DFT results

- chalcopyrite CuAlTe2: PBE+D3 formation energy -0.24 eV/atom
- Be2C (space group Fm-3m, cubic): revTPSS volume 6.8 Å³/atom [measured: volume 6.77 Å³/atom (diffraction)]
- rock-salt VO: revTPSS longitudinal speed of sound 7.10 km/s, transverse speed of sound 3.59 km/s, Debye temperature 494 K [measured: Debye temperature 614 K]
- BaY2ZnO5 (space group Pnma, orthorhombic): revPBE static dielectric constant 25.9 [measured: static permittivity 15.4 (ceramic, at 10 GHz)]
- cubic double perovskite Ba2MgWO6: B3LYP lattice constant a 8.184 Å [measured: a = 8.101 Å (single crystal, 100 K, single-crystal X-ray diffraction)]
- Ca3Fe2Si3O12 (space group Ia-3d, cubic): RPBE formation energy -2.38 eV/atom [measured: formation enthalpy -5771 kJ/mol (andradite, 298 K)]
- ThRh3 (space group Pm-3m, cubic): vdW-DF3-opt2 volume 17.2 Å³/atom [measured: volume 17.82 Å³/atom (diffraction)]
- fluorite-type SrCl2: HSE06+D3 isotropic shear modulus 15.8 GPa, isotropic Young's modulus 41.8 GPa, isotropic Poisson's ratio 0.324, elastic constant C11 76.8 GPa, elastic constant C12 21.0 GPa, elastic constant C13 21.0 GPa [measured: shear modulus 14.34 GPa (fluorite, single crystal, 300 K, isotropic Hill average from single-crystal elastic constants, ultrasonic pulse), Poisson's ratio 0.327 (fluorite, single crystal, 298 K, isotropic Hill average from single-crystal elastic constants, Brillouin scattering), C11 70.2 GPa (195 K, ultrasonic pulse echo), C12 16.4 GPa]
- scheelite LiLuF4: HSEsol calculated least direct gap 10.06 eV [measured: band gap 11.0 eV (scheelite)]
- NbPt3 (space group P21/m, monoclinic): r²SCAN volume 15.6 Å³/atom [measured: volume 15.35 Å³/atom (diffraction)]
- Ba2BiFeS5 (space group Pnma, orthorhombic): HSEsol lattice constant a 12.037 Å, lattice constant b 8.835 Å, lattice constant c 8.802 Å [measured: a = 12.096, b = 8.893, c = 8.824 Å (orthorhombic Pnma, powder, 300 K, synchrotron XRPD Rietveld, on the paper's own axes)]
- Gd5Si3 (space group P63/mcm, hexagonal): r2SCAN+D3 lattice constant a 8.568 Å, lattice constant c 6.307 Å [measured: a = 8.513, c = 6.421 Å (diffraction)]